DFT results

Task: estimate the r2SCAN result for trigonal SrLi2S2 (P-3m1).
Answer: cell volume per atom 20.4 Å3/atom

Task: estimate the PBEsol result for cubic V6SiAs (Pm-3).
Answer: cell volume per atom 12.7 Å3/atom

Task: estimate the r2SCAN result for tetragonal PtTiZr (P4/nmm).
Answer: cell volume per atom 18.0 Å3/atom

Task: estimate the rSCAN result for cubic Ag3Pt (Pm-3m) (+2% uniaxial strain along [001]).
Answer: cell volume per atom 16.7 Å3/atom

Task: estimate the PBEsol result for rhombohedral AlAuS2 (R-3m).
Answer: cell volume per atom 19.1 Å3/atom

Q: What does PBEsol give for cubic InNaCs2H6 (Fm-3m) (at 1.5 GPa)?
A: The cell volume per atom is 15.8 Å3/atom.

Q: What does PBEsol give for rhombohedral ordered Cs0.5K0.5InCl3 (R3)?
A: The cell volume per atom is 31.4 Å3/atom.

Q: What does r2SCAN give for rhombohedral InSn2N (R3m)?
A: The cell volume per atom is 21.1 Å3/atom.

Q: What does r2SCAN give for monoclinic CaSrBaTeO6 (Cm)?
A: The cell volume per atom is 14.4 Å3/atom.

Q: What does PBEsol give for RuCuBi2O6 (R3) (at 4 GPa) (remark: not the ground state)?
A: The cell volume per atom is 11.9 Å3/atom.

Q: What does r2SCAN+SOC give for Nb3Ru4Ag (I4/mmm)?
A: The cell volume per atom is 15.6 Å3/atom.

Task: estimate the PBEsol result for TiIrCoGe (I-4m2) (+1% uniaxial strain along [001]).
Answer: cell volume per atom 13.2 Å3/atom

Task: estimate the r2SCAN+SOC result for InZn2 (R-3m).
Answer: cell volume per atom 20.5 Å3/atom

Q: What does r2SCAN give for orthorhombic ordered Hf0.5Ti0.5Nb4 (Cmmm) (+4.5% biaxial strain in the (010) plane)?
A: The cell volume per atom is 18.7 Å3/atom.

Task: estimate the PBEsol result for tetragonal ordered Sn0.5Ge0.5S2 (I-4).
Answer: cell volume per atom 25.6 Å3/atom

Q: What does vdW-DF3-opt2 give for hexagonal Al3Ta (P6_3/mmc)?
A: The cell volume per atom is 16.1 Å3/atom.
As measured, Al3Ta (I4/mmm) has a volume of 15.75 Å³/atom (293 K, diffraction).

Q: What does MACE-MPA-0 (machine-learned potential) give for tetragonal CaGeN (P4/nmm)?
A: The cell volume per atom is 16.0 Å3/atom.

Q: What does r2SCAN+rVV10 give for Mg3Sb2O8 (R-3m)?
A: The cell volume per atom is 11.8 Å3/atom.

Task: estimate the LDA result for trigonal Zn2CdS3 (P3m1) (+1.6% biaxial strain in the (11-20) plane).
Answer: cell volume per atom 20.5 Å3/atom

Task: estimate the r2SCAN result for tetragonal ordered CdSe0.8Te0.2 (I4/m).
Answer: cell volume per atom 24.0 Å3/atom

Task: estimate the SG4 result for orthorhombic Ti5Te (Cmmm) (at 4 GPa).
Answer: cell volume per atom 16.6 Å3/atom

Q: What does r2SCAN+D3(BJ) give for AlPS4 (P222)?
A: The cell volume per atom is 25.0 Å3/atom.
In the lab, it shows a volume of 23.99 Å³/atom (diffraction).

Task: estimate the PBEsol result for HfPt2Ag (I4/mmm).
Answer: cell volume per atom 16.3 Å3/atom

Q: What does r2SCAN+SOC give for trigonal PdAg (P3m1)?
A: The cell volume per atom is 16.0 Å3/atom.

Q: What does AM05 give for cubic InCsBr3 (Fm-3m)?
A: The cell volume per atom is 38.4 Å3/atom.

Task: estimate the optB88-vdW result for tetragonal SnCdK2S4 (I-4) (at 1 GPa).
Answer: cell volume per atom 27.7 Å3/atom

Task: estimate the HSE06 result for rhombohedral GaNiCuBa (R3m).
Answer: cell volume per atom 22.4 Å3/atom

Q: What does HSE06 give for rutile VO2 (P4_2/mnm) (-1% uniaxial strain along [110])?
A: The cell volume per atom is 9.6 Å3/atom.
As measured, unstrained VO2 (P42/mnm) has a volume of 9.77 Å³/atom (diffraction).

Task: estimate the r2SCAN result for LiCa2BiO (P4/mmm).
Answer: cell volume per atom 20.5 Å3/atom

Task: estimate the r2SCAN result for Cu2CdPbTe4 (I-42m).
Answer: cell volume per atom 31.1 Å3/atom

Q: What does PET-OMAD-S (machine-learned potential) give for monoclinic Ag2La2O5 (C2/m) (at 2 GPa)?
A: The cell volume per atom is 14.7 Å3/atom.

Q: What does r2SCAN+SOC give for orthorhombic ordered YSc0.5Al0.5N2 (Pmmm)?
A: The cell volume per atom is 12.6 Å3/atom.